Computed values

1. C40 WSi₂, (0001)-oriented surface, 13.3 Å thin film: hybrid DFT (HSE06) calculated band gap 0.00 eV; vs measured: WSi2 (hexagonal, P6222): band gap = 0.4 eV (film, thermal gap from intrinsic region above 800 K, metastable phase, sheet resistivity vs temperature)
2. As₂Te₃ in C2/m, #12, two-dimensional (2D) nanosheet, layer count 1: r²SCAN+D3(BJ)-ATM ionization energy 4.84 eV
3. NbWS₄ in Pmma, #51, two-dimensional (2D) nanosheet, N = 2 layers: rev-vdW-DF2 density of states within about 0.2 eV of the Fermi level 0.477 states/eV per atom
4. Si₆C₅Ge in P1, #1, bismuth incorporated on the germanium sublattice, 1 in every 4 substituted: DFT (PBEsol) density of states within about 0.4 eV of the Fermi level 0.081 states/eV per atom
5. In2CTe in R3m, (11-20) surface, 6.0 Å film: DFT (PBE) mean distance to the nearest neighbour 2.354 Å, distance between the film's outermost nuclei 4.798 Å, shortest distance between two atoms 2.140 Å
6. Zr2NiZnAl2 in C2/m: DFT (PBEsol) volume 16.4 Å³ per atom
7. ScNbSi₂ in Pmc2₁, #26, (0 1 0)-oriented surface, 15.6 Å thin film: DFT (r2SCAN) density of states within about 0.2 eV of the Fermi level 0.515 states/eV per atom
8. CoNi₄Si₁₀ in Immm, #71, neutral nickel-site vacancy (site 1 of 2), 30-atom cell, μ_i = μ_i(pure element): DFT (PBEsol) formation energy 2.62 eV
9. BiSbSe₃ in Pnma, #62, (1 0 0)-oriented surface, 17.4 Å thin film: DFT (PBE) ionization energy 5.32 eV
10. Sc₂TaNbO₈ in P1, #1: DFT (LDA) volume 10.4 Å³ per atom
11. Hf₃CN₂ in C2/m, #12, (1 0 0)-oriented surface, 9.7 Å thin film: PET-OMAD-S (machine-learned potential) surface energy 3.56 J/m²
12. Sn in P63/mmc, (0001) surface, 15.3 Å film, hydrogen-capped: rVV10 (remark: doubtful) density of states within about 0.2 eV of the Fermi level 0.025 states/eV per atom
13. ScAlN2 in C2/m, neutral Al-on-Sc antisite (site 1 of 2), 24-atom cell: DFT (r2SCAN) mean outward shift of the defect site's first shell of neighbours -0.069 Å, largest shift of a host atom 0.085 Å
14. MgCd₄Se₅ in Cm, #8: HSE06@PBE calculated band gap 1.50 eV
15. AgAu in P4/mmm, #123: PW91 (remark: doubtful: it includes the strain energy of another functional's geometry) energy of mixing from Au and Ag in the Fm-3m structure -62.16 meV/atom
16. monoclinic ZrO2 in P21/c: HSE06@PBE calculated band gap 5.58 eV; vs measured: band gap = 5.5 eV